With r²SCAN+rVV10, we obtain for Fe₂MnSiGe [P2/m, No. 10] a net magnetic moment μ of 1.47 Bohr magnetons per atom.

Calculations on Pd₇Sn₃ intermetallic [C2/m, No. 12] with PBEsol yield a volume of 16.1 A^3/atom.

With HSE06+D3(BJ), we obtain for W₂SeTe₃ [Pm, No. 6] (ε_biax = +2.25% in the (001) plane, all other strains zero) a density of states within about 0.2 eV of the Fermi energy of 0.101 states/eV per atom.

Calculations on Ba₂RuZnN (barium ruthenium zinc nitride) [P4/mmm, No. 123] with GAM yield a bulk elastic modulus of 46 GPa.

With HSE06, we obtain for SrCaIrGaO6 [Cm] (+1% uniaxial strain along [001]) a largest atomic spin magnetic moment of 1.235 Bohr magnetons.

Calculations on Mg6STe5 [P3m1] with LDA yield a ΔEf of -0.92 eV atom⁻¹.

With optB86b-vdW+U, we obtain for AgGdOSe [P4/nmm, No. 129] a largest atomic spin magnetic moment of 6.846 Bohr magnetons.

With r2SCAN, we obtain for CaV4O10 [Pmm2] (no spin) a density of states within about 0.4 eV of the Fermi energy of 0.433 states/eV per atom and a relative energy vs. FM start of 117.3 meV per V atom.

Calculations on C4H6N6S3 [C2/c] with r²SCAN+D3(BJ) yield a computed minimum vertical band gap of 1.937 eV.

Calculations on AuCu₂Li intermetallic [I4̄m2, No. 119] with LDA yield a density of states within about 0.2 eV of the Fermi energy of 0.264 states/eV per atom and an average electron speed at the Fermi level of 9.714 10⁵ m/s.

Experiment gives C6Al2Cl10N2S4 (P-1) at ambient pressure a volume of 22.63 Å³/atom (293 K, diffraction). Calculations on C₆Al₂Cl₁₀N₂S₄ [P1̄, No. 2] (at 2 gigapascals) with HSE06+D3(BJ) yield a volume of 19.3 A^3/atom.

Calculations on β-CrRbCl₃ with HSE06 yield a lattice constant a of 12.41 angstrom, a lattice parameter b of 7.111 angstrom, a unit-cell parameter c of 6.475 angstrom, a mass per unit volume of 2.850 g/cm³, an average distance from each atom to its closest neighbor of 2.577 angstrom and a β angle of the conventional unit cell of 95.93 °.